First-principles data

When unstrained TaC (Fm-3m) is measured, the volume is 11.04 Å³/atom (diffraction). rock-salt TaC in Fm-3m (-1.5% uniaxial strain along [111]) was studied in LAK, where its V/N equals 11.3 Å^3/atom.